When BiNbO4 (P-1) is measured, the optical gap is 3.36 eV (at an unstated temperature, by diffuse reflectance, on a polycrystal).
Q: What does HSE06 hybrid DFT give for bismuth niobium oxide (BiNbO₄) (Cc)?
A: The computed direct gap E_g^dir is 4.24 eV.

Task: estimate the r2SCAN meta-GGA result for silver gallium tin selenide (AgGaSnSe₄) (I-4).
Answer: computed direct gap E_g^dir 1.29 eV